Calculated properties

## MoTi3CN3 (space group Pmm2)
SevenNet-l3i5 (machine-learned potential) results
remark: without LO-TO splitting
highest zone-center phonon: 655 cm-1

## V4Rh4Ga2BiSb (space group I-4), on the lattice of Nb4Rh4Ga2BiSb
HSE results
remark: without LO-TO splitting
highest zone-center phonon: 241 cm-1

## Pd2Pt (space group P-3m1)
GGA-PBEsol results
remark: without LO-TO splitting
highest zone-center phonon: 208 cm-1

## Heusler AlPd2Zr, +3% equibiaxial strain in (001)
HSE results
remark: without LO-TO splitting
highest zone-center phonon: 266 cm-1

## Al3MgSr (space group I-4m2)
PET-MAD-S 1.6 (machine-learned potential) results
remark: without LO-TO splitting
highest zone-center phonon: 338 cm-1

## RuLiF6 (space group P312), (0001) in-plane biaxial strain of +2.4%, no out-of-plane cell relaxation
SevenNet-l3i5+D3(BJ) (machine-learned potential) results
remark: without LO-TO splitting
highest zone-center phonon: 614 cm-1

## delafossite CuLaO2, uniaxial strain ∥ [11-20]: +3%, transverse dimensions constant
HSE results
remark: without LO-TO splitting
highest zone-center phonon: 627 cm-1
experiment: unstrained CuLaO2 (3-layer polytype, R-3m): highest zone-centre phonon 652 cm⁻¹ (powder, Raman)

## TaW2 (space group Cmmm)
HSEsol results
remark: without LO-TO splitting
highest zone-center phonon: 219 cm-1

## Ru4Sr2Ge2AsP (space group Amm2)
GGA-PBEsol results
remark: without LO-TO splitting
highest zone-center phonon: 383 cm-1

## GaNi4Lu (space group F-43m)
GGA-PBEsol results
remark: without LO-TO splitting
highest zone-center phonon: 361 cm-1

## Pb5Se4Te (space group C2/m), uniaxial strain ∥ [001]: +1.5%, transverse dimensions constant
GGA-PBEsol results
remark: without LO-TO splitting
highest zone-center phonon: 131 cm-1

## rocksalt ScSe, +1% equibiaxial strain in (001)
HSE results
remark: without LO-TO splitting
highest zone-center phonon: 252 cm-1

## BGaAl3As5 (space group Imm2)
SevenNet-0 (machine-learned potential) results
remark: without LO-TO splitting
highest zone-center phonon: 592 cm-1

## PSeCl (space group R3m)
PET-OMAD-S+D3(BJ) (machine-learned potential) results
remark: without LO-TO splitting
highest zone-center phonon: 398 cm-1

## Ga2Al3P3As2 (space group R3m), +1% biaxial strain in the (0001) plane, other dimensions held
r²SCAN results
remark: without LO-TO splitting
highest zone-center phonon: 448 cm-1

## Zn3BeTe4 (space group R3m)
HSE results
remark: without LO-TO splitting
highest zone-center phonon: 473 cm-1

## CdMgCs2As2 (space group P-4m2)
BEEF-vdW results
remark: without LO-TO splitting
highest zone-center phonon: 241 cm-1

## InScN2 (space group Pmmn)
r²SCAN results
remark: without LO-TO splitting
highest zone-center phonon: 583 cm-1

## CdI2-type SiS2
HSE06+D3(BJ) results
remark: without LO-TO splitting
highest zone-center phonon: 601 cm-1
experiment: SiS2 (bulk chain structure of edge-sharing tetrahedra, Ibam): highest zone-centre phonon 630 cm⁻¹ (Raman)

## CaK2H3F (space group Immm), -0.5% equibiaxial strain in (001)
PBEsol+D4 results
remark: without LO-TO splitting
highest zone-center phonon: 1318 cm-1

## CdNaCs2F6 (space group Fm-3m)
HSE results
remark: without LO-TO splitting
highest zone-center phonon: 389 cm-1

## Bi2S2Te (space group C2/m), ε_[100] = +1.5%, uniaxial
r²SCAN+D3(BJ) results
remark: without LO-TO splitting
highest zone-center phonon: 241 cm-1

## InAl2P3 (space group I-4m2), at 4 GPa
GGA-PBEsol results
remark: without LO-TO splitting
highest zone-center phonon: 450 cm-1

## rock-salt InSe (space group Fm-3m), +3% uniaxial strain along [001]
HSE results
remark: without LO-TO splitting
highest zone-center phonon: 104 cm-1
experiment: unstrained InSe (γ (3R), R3m): highest zone-centre phonon 225 cm⁻¹ (single crystal, A1 nonpolar mode, Raman scattering)

## Sc4S4TeSe (space group C2/m)
PET-MAD-S 1.6 (machine-learned potential) results
remark: without LO-TO splitting
highest zone-center phonon: 330 cm-1

## Zn3Cd2S2Te3 (space group R3m)
GGA-PBEsol results
remark: without LO-TO splitting
highest zone-center phonon: 311 cm-1

## CuCaSi3 (space group I4mm)
HSE results
remark: without LO-TO splitting
highest zone-center phonon: 401 cm-1

## Pt2V2S6TeSe (space group Cm)
rVV10 results
remark: without LO-TO splitting
highest zone-center phonon: 416 cm-1

## TiSc2GeC (space group P4/mmm)
MACE-MPA-0 (machine-learned potential) results
remark: without LO-TO splitting
highest zone-center phonon: 480 cm-1

## SnAuSb (space group P3m1), pressurized to 6 GPa
r²SCAN results
remark: without LO-TO splitting
highest zone-center phonon: 137 cm-1

## ZnCd2Mg2Te5 (space group Imm2)
r²SCAN results
remark: without LO-TO splitting
highest zone-center phonon: 288 cm-1

## Cs3PS3 (space group R3m), ε_[1-100] = +1.5%, uniaxial
r²SCAN results
remark: without LO-TO splitting
highest zone-center phonon: 446 cm-1